Simulation summary

Task: estimate the HSE06 result for tetragonal Mg14NiCrO16 [P4/mmm].
Answer: sizes of the largest moments within atomic spheres (Cr) 3.00 μB and sizes of the largest moments within atomic spheres (Ni) 1.46 μB

Task: estimate the HSE06 result for cubic K2UTaO6 [Fm-3m].
Answer: sizes of the largest moments within atomic spheres (U) 0.89 μB

Task: estimate the HSE06 result for trigonal TlGeVCl6 [P312].
Answer: sizes of the largest moments within atomic spheres (V) 1.76 μB

Task: estimate the HSE06 result for rhombohedral GaAlCr2O6 [R3].
Answer: sizes of the largest moments within atomic spheres (Cr) 2.48 μB

Q: What does HSE06 give for tetragonal Ba2Tb2Cu2Ti2O11 [P4/mmm] (remark: 4f moments left out)?
A: The sizes of the largest moments within atomic spheres (Cu) is 0.68 μB.

Q: What does HSE06 give for monoclinic Nd3IrO7 [P21/c] (remark: 4f moments left out)?
A: The sizes of the largest moments within atomic spheres (Ir) is 0.87 μB and the sizes of the largest moments within atomic spheres (O) is 0.25 μB.

Task: estimate the HSE06 result for VO2 [Pca21].
Answer: sizes of the largest moments within atomic spheres (V) 0.81 μB

Task: estimate the HSE06 result for monoclinic Li4TaVO6 [C2].
Answer: sizes of the largest moments within atomic spheres (V) 1.50 μB

Task: estimate the HSE06 result for monoclinic Cs7Cu6F19 [P21/c].
Answer: sizes of the largest moments within atomic spheres (Cu) 0.81 μB

Task: estimate the HSE06 result for monoclinic CaLaCoNbO6 [Pc].
Answer: sizes of the largest moments within atomic spheres (Co) 2.63 μB

Q: What does HSE06 give for orthorhombic MgMnSnO4 [Imma]?
A: The sizes of the largest moments within atomic spheres (Mn) is 4.24 μB.

Task: estimate the HSE06 result for trigonal Cs3RbSc2Br9 [P-3m1].
Answer: sizes of the largest moments within atomic spheres (Sc) 0.34 μB

Q: What does HSE06 give for tetragonal Ba5Nd8Mn4O21 [I4/m] (remark: 4f moments left out)?
A: The sizes of the largest moments within atomic spheres (Mn) is 4.00 μB.

Task: estimate the HSE06 result for monoclinic AgMnAs2O7 [C2].
Answer: sizes of the largest moments within atomic spheres (Mn) 3.40 μB

Q: What does HSE06 give for cubic Sr4Ir6O19 [I23]?
A: The sizes of the largest moments within atomic spheres (Ir) is 0.78 μB and the sizes of the largest moments within atomic spheres (O) is 0.13 μB.

Q: What does HSE06 give for Sr2V3O8(OH) [P21/m]?
A: The sizes of the largest moments within atomic spheres (V) is 1.52 μB.

Task: estimate the HSE06 result for monoclinic Mn6O5F7 [C2].
Answer: sizes of the largest moments within atomic spheres (Mn) 3.99 μB and sizes of the largest moments within atomic spheres (F) 0.11 μB

Experiment gives CaFeO3 (P21/c) an ordered moment of 3.5 μB (for Fe, the larger of two sites' moments, by neutron diffraction).
Q: What does HSE06 give for monoclinic CaFeO3?
A: The sizes of the largest moments within atomic spheres (Fe) is 3.74 μB.

Q: What does HSE06 give for monoclinic YB12H12 [C2/c]?
A: The sizes of the largest moments within atomic spheres (Y) is 0.25 μB.

Q: What does HSE06 give for triclinic CoMnO4 [P-1]?
A: The sizes of the largest moments within atomic spheres (Mn) is 2.54 μB, the sizes of the largest moments within atomic spheres (Co) is 0.83 μB and the sizes of the largest moments within atomic spheres (O) is 0.10 μB.

Task: estimate the HSE06 result for monoclinic BaCu(SeO3)2 [P21/c].
Answer: sizes of the largest moments within atomic spheres (Cu) 0.75 μB

Task: estimate the HSE06 result for TbCdCr2O8 [I-4m2] (remark: 4f moments left out).
Answer: sizes of the largest moments within atomic spheres (Cr) 0.78 μB

Task: estimate the HSE06 result for MgMn5Ti(PO4)6 [P1].
Answer: sizes of the largest moments within atomic spheres (Mn) 4.25 μB

Q: What does HSE06 give for orthorhombic Ba2MnNbO6 [Pnma]?
A: The sizes of the largest moments within atomic spheres (Mn) is 3.36 μB.

Task: estimate the HSE06 result for Ag2ZnFeF7 weberite.
Answer: sizes of the largest moments within atomic spheres (Fe) 4.11 μB

Task: estimate the HSE06 result for monoclinic BiCo3O8 [P21].
Answer: sizes of the largest moments within atomic spheres (Co) 0.98 μB

Task: estimate the HSE06 result for orthorhombic BiCu2O2(AsO4) [Pnma].
Answer: sizes of the largest moments within atomic spheres (Cu) 0.74 μB and sizes of the largest moments within atomic spheres (O) 0.14 μB

Q: What does HSE06 give for monoclinic CoVI6 [C2/m]?
A: The sizes of the largest moments within atomic spheres (Co) is 2.60 μB and the sizes of the largest moments within atomic spheres (V) is 1.98 μB.

Task: estimate the HSE06 result for trigonal CsCu2NiCl8 [P-3].
Answer: sizes of the largest moments within atomic spheres (Ni) 1.54 μB, sizes of the largest moments within atomic spheres (Cu) 0.69 μB and sizes of the largest moments within atomic spheres (Cl) 0.20 μB

Q: What does HSE06 give for tetragonal Sr2LaAl2O7 [I4/mmm]?
A: The sizes of the largest moments within atomic spheres (O) is 0.24 μB.

Task: estimate the HSE06 result for KIrCl6 [C2/c].
Answer: sizes of the largest moments within atomic spheres (Ir) 0.99 μB and sizes of the largest moments within atomic spheres (Cl) 0.13 μB

Task: estimate the HSE06 result for Rb2MnPdBr6 [Fm-3m].
Answer: sizes of the largest moments within atomic spheres (Mn) 4.38 μB and sizes of the largest moments within atomic spheres (Pd) 1.12 μB